With MACE-MPA-0 (machine-learned potential), we obtain for tetragonal TaMnGa in I4mm (remark: doubtful: it relaxed to a cell whose proportions differ from the given one's by over 8%) a formation energy of -0.16 eV per atom.
With hybrid DFT (HSE06), we obtain for monoclinic Li₂TaO₃ in C2/m (Imm2-type ordering) a density of states within about 0.4 eV of the Fermi level of 0.133 states/eV per atom.
With DFT (r2SCAN), we obtain for tetragonal BaSrCa₂As₂O in I4mm a formation energy of -1.98 eV per atom.
Calculations on tetragonal MgTe (magnesium telluride) in P4₂/mnm with hybrid DFT (HSE06) yield a calculated smallest direct gap of 3.279 eV and a median energy of the optical transitions of 6.048 eV. In experiments on MgTe (F-43m), the band gap is 3.67 eV (2 K).